DFT results

Compound, Space group, System, Method, Volume per atom [Å³/atom], lab value
B2CNi2Y, No. 139, -2% biaxial strain in the (001) plane, DFT (PBE), 10.7, -
AlC2Mn2, No. 65, -, DFT (PBE), 9.1, -
Ge5Si3, No. 156, +1% biaxial strain in the (0001) plane, Tersoff (force field), 21.9, -
ScPO4, I-4, -, PET-OMAD-S (machine-learned potential), 21.7, ScPO4 (I41/amd): volume = 10.43 Å³/atom (diffraction)
Ag5AlLa2, No. 166, -, DFT (PBE), 22.9, -
Sn3Ge2Pb, P3m1, -, PET-OMat-S (machine-learned potential), 33.6, -
2H-GaP, -, -, r2SCAN+D4, 20.0, GaP (F-43m): volume = 20.24 Å³/atom (diffraction)
NbZr3O8, P-4m2, at 4.5 GPa, SevenNet-0 (machine-learned potential), 11.3, -